As2Te2S (R-3m), temperature: 600, doping: 20; r2SCAN; calculated energy gap Eg of the underlying band structure (overlap taken as negative) 0.65 eV
Sr3H3I2Br (Cmme); r2SCAN+rVV10; modulus of elasticity in shear 15 GPa; tensile modulus 36.6 GPa
sulvanite-type Cu3NbS4 (P-43m); HSE06; calculated electronic band gap 2.7 eV
CsGeAs3O6 (R3m); r2SCAN; energy separation between the highest and second-highest valence bands at the VBM k-point 0.39 eV; smallest splitting between the lowest and next conduction bands near the conduction band minimum 0.77 eV; minimum splitting between the top two valence bands near the VBM 0.39 eV; absolute CBM offset between spin channels 0.00 eV; absolute VBM offset between spin channels 0.00 eV; max(⟨me*⟩, ⟨mh*⟩) 10.71 m0
HfBe2Ge2 (P-3m1); r2SCAN; net magnetization 0.0 μB per atom
AlO(OH) (R3m); r2SCAN; mean atomic volume 8 Å3/atom; vs expt.: AlO(OH) (Pnma): volume = 7.38 Å³/atom (diffraction)
Ni2Po2Br (R-3m); r2SCAN; formation enthalpy -0.2 eV atom⁻¹
Ti2CrFe (Fm-3m); r2SCAN; formation enthalpy 0.0 eV atom⁻¹
ScS (P63/mmc); isotropic Eliashberg theory in PBEsol; superconducting Tc within the isotropic approximation to Eliashberg theory 0.0 K; vs expt.: ScS (Fm-3m): superconducting temperature = 4.8 K (by specific heat, on a polycrystal)
Ho2ScTaO7 (Imma), (101) surface; r2SCAN; surface energy 1.1 J m-2
NaInS2 (R-3m); HSE06; calculated minimum direct energy gap 3.05 eV; D_calc 4.00 g/cc; energy relative to competing phases -58 meV atom⁻¹
anti-K2NiF4-type Ca4As2O; r2SCAN, of the electrons alone, at long wavelengths; refractive index (RI) 2.632; Δn 0.093
LuIn4P5S20 (C2); r2SCAN+rVV10; static dielectric constant 9
LuHf2Ru3Si3 (Ama2); r2SCAN+rVV10; mean atomic volume 16 Å3/atom
TlBi2 (P6/mmm); r2SCAN; net magnetization 0.0 μB per atom
Ti2Si (I4/mcm); r2SCAN; mean atomic volume 15 Å3/atom